First-principles data

FeCo3Pt (P21/m), at 12 GPa by DFT (PBEsol) => calculated electronic band gap 0.0 eV
Zn3Be2S4Se (I-4m2) by DFT (PBEsol) => conduction-band effective mass 0.32 m₀
MoRuCoAl (Pmmm) by HSE06 hybrid DFT => electronic density of states near the Fermi level (within about 0.2 eV) 0.252 states/eV per atom, spin polarization near the Fermi level 44.18 %, G_VRH 116.8 GPa, E_Hill 298.4 GPa, maximum spin magnetic moment on a single atom 1.802 μB, Poisson's ratio (Hill) 0.277
Sr2Ta2O7 (Cmc21), +0.75% uniaxial strain along [010] by r2SCAN meta-GGA => E_strain 0.284 meV atom⁻¹, uniaxial tensile stress (negative in compression) 1.147 GPa
Ir2Te (iridium telluride) (P6_3/mmc), constrained to the Pt2Te lattice by r2SCAN meta-GGA => average nearest-neighbour interatomic distance 2.690 Å, Ir-site bond length averaged over the 7 nearest neighbours 2.734 Å
ordered MgSe0.8Te0.2 (I4/m) by HSE06 hybrid DFT => volume 21 Å³ per atom
AuCu3-type LaPd3 by SCAN => electronic density of states near the Fermi level (within about 0.2 eV) 0.231 states/eV per atom, mean carrier speed at the Fermi energy 7.866 10⁵ m/s
ordered CdSnP0.5Sb1.5 (C2), under biaxial strain of +2.4% in the (001) plane by MACE-MPA-0+D3(BJ) (machine-learned potential) => volume 32 Å³ per atom
LaCuOTe (P4/nmm) by DFT-LDA => calculated smallest direct gap 1.106 eV [experiment: band gap = 2.4 eV (powder, optical measurement)]
InSe (I4/mmm), -1% biaxial strain in the (110) plane by PET-MAD-S 1.6 (machine-learned potential) => E_strain 1.995 meV atom⁻¹, mean in-plane stress (negative in compression) -1.317 GPa
AlB4N5 (I-4m2), -1.5% biaxial strain in the (100) plane by r2SCAN meta-GGA => calculated electronic band gap 3.8 eV
intermetallic Cr2RhCu (P4/mmm) by PBEsol+DMFT => calculated electronic band gap 0.0 eV
AgH2OCl (Pmma) by TM (remark: doubtful: it relaxed to a cell whose proportions differ from the given one's by over 8%) => calculated smallest direct gap 1.563 eV
ThNF (R-3m) by sX-LDA => calculated smallest direct gap 2.886 eV [experiment: band gap = 3.0 eV (approximate experimental value)]
C6H4N2Se (P21/c), at 3 GPa by r2SCAN+D3(BJ) => cell parameter a 7.368 Å, cell parameter along the b axis 7.059 Å, c lattice constant 10.79 Å, mass per unit volume 2.289 g/cm3, average nearest-neighbour interatomic distance 1.194 Å, shortest C–X distance (X in the first shell) 1.078 Å
Ag3HfF7 (silver hafnium fluoride) (Cm), +2.4% strain applied along the [100] axis by DD-r2SCANH => calculated smallest direct gap 5.115 eV
intermetallic LiNbIrAl (P-42m), under biaxial strain of +0.8% in the (100) plane by HSEsol => electronic density of states near the Fermi level (within about 0.4 eV) 0.133 states/eV per atom, E_strain 1.624 meV atom⁻¹, mean in-plane stress (negative in compression) 2.254 GPa
Mg2Al2Se5 (magnesium aluminum selenide) (P-3m1), applied [1-100]–[0001] shear of +4.5% by PBE0 => calculated smallest direct gap 2.868 eV
intermetallic RhSn (C2/m) by r2SCAN meta-GGA => reflectivity at 589 nm 53.77 %, real refractive index (589 nm) 3.344, extinction coefficient κ (λ = 589 nm) 3.172, real refractive index (193 nm) 1.705, extinction coefficient κ (λ = 193 nm) 2.493
BaCeGe2 (Cmcm) by PET-OMat-S (machine-learned potential) => lowest Γ-point phonon frequency excluding acoustic modes (imaginary reported as negative) 52.50 cm-1
BaCa5O6 (barium calcium oxide) (C2/m), under biaxial strain of +1.5% in the (001) plane by DFT (PBEsol) (remark: doubtful) => conduction-band effective mass 0.55 m₀
intermetallic HfTiPt9In (I4/mmm), pressure: 8 GPa by LDA (VWN) => electronic density of states near the Fermi level (within about 0.4 eV) 0.397 states/eV per atom
Ge2HgS2Te (P-3m1), pressure: 3 GPa by DFT (PBEsol) => electronic density of states near the Fermi level (within about 0.2 eV) 0.187 states/eV per atom
AuVF6 (R-3) by DFT (PBEsol) => volume 14 Å³ per atom